Computed values

| Formula | Symmetry | System | Functional | Result | lab value |
|---|---|---|---|---|---|
| Al$_2$GaP$_2$As | Imm2, no. 44 | - | HSE06@PBE | calculated bandgap 2.14 eV | - |
| Li$_3$PO$_4$ | P-43n, no. 218 | Hg$_{\mathrm{Li}}$, 1 in 12 | PBE | calculated widest DOS gap near the Fermi level E$_F$ 3.270 eV; calculated E$_{LUMO}$ − E$_{HOMO}$ 0.000 eV | undoped Li3PO4 (Pnma): optical gap = 8.16 eV (single crystal, 293 K, optical absorption edge at K = 100 cm-1) |